DFT results

When In₂B₂PAs₃ (space group Cm) is calculated with PBEsol, the lowest optical phonon at the zone centre (negative if imaginary) is 14.99 cm⁻¹. When spinel Yb₂MnS₄ is calculated with PBEsol+SOC (remark: doubtful; 4f moments left out), the density of states within about 0.4 eV of the Fermi level is 0.025 states/eV per atom, the largest spin moment on one atom is 4.096 μB and the largest orbital moment on one atom, in size is 0.008 μB. When a rhenium substitutional on bismuth (site 1 of 2) in rhombohedral barium bismuth oxide (space group R-3) (1 of 6 replaced) is calculated with PET-OMat-S (machine-learned potential), the substitution energy is -3.64 eV. We ran MACE-MPA-0 (machine-learned potential) on the (100) surface of La₂PdO₂ (space group I4/mmm) (9.9 Å thin film) and found that its surface energy is 0.70 J/m2. Measurements on ThN (Fm-3m) find a work function of 3.1 eV. When the (001) surface of rock-salt thorium nitride (space group Fm-3m) (7.7 Å thin film) is calculated with r2SCAN, the work function is 2.21 eV. When the (010) surface of Sc3As2 (space group Pnma) (7.7 Å film) is calculated with LDA, the work function is 3.64 eV. When CoPdNi₂ (space group P4/mmm) is calculated with PBEsol (remark: without LO-TO splitting), the highest zone-center phonon frequency is 282 cm-1. We ran r2SCAN on the (11-20) surface of Cd3HgTe4 (space group P3m1) (9.2 Å film) and found that its surface energy is 0.20 J/m2. We ran AM05 on BaMnF₆ (space group R-3m) and found that its largest spin moment on one atom is 2.611 μB. We ran r2SCAN+D3(BJ) on a neutral gallium vacancy (site 1 of 4) in Ga₄TeSe₃ (space group P2₁/m) (periodic cell with 32 atoms) and found that its mean outward shift of the defect site's first shell of neighbours is -0.268 Å and its largest shift of a host atom is 1.197 Å. We ran r2SCAN on Sc₃Zr (space group P-6m2) and found that its calculated band gap is 0.00 eV. We ran r2SCAN+D3(BJ)-ATM+SOC on PtB (space group I4/mmm) and found that its density of states within about 0.2 eV of the Fermi level is 0.097 states/eV per atom. Measurements on undoped ScVO4 (I41/amd) find an optical gap of 3.49 eV (77 K, lowest band of the luminescence excitation spectrum). We ran HSE06 on Sn substituting for Sc in zircon-type ScVO4 (space group I41/amd) (1 in 6) and found that its calculated widest gap near the Fermi level is 3.192 eV, its calculated gap between filled and empty levels is 0.882 eV, its net spin moment of the cell is 1 μB and its largest spin moment on one atom is 0.183 μB. We ran HSE06 on Ni₂AgCuAl₆ (space group P3m1) and found that its density of states within about 0.2 eV of the Fermi level is 0.155 states/eV per atom. When the (100) surface of Ti₄MoC₄ (space group I4/m) (10.1 Å thin film) is calculated with r2SCAN, the work function is 3.78 eV. When SnGeSi₅C (space group I-4) is calculated with HSE06, the formation energy is 0.14 eV/atom.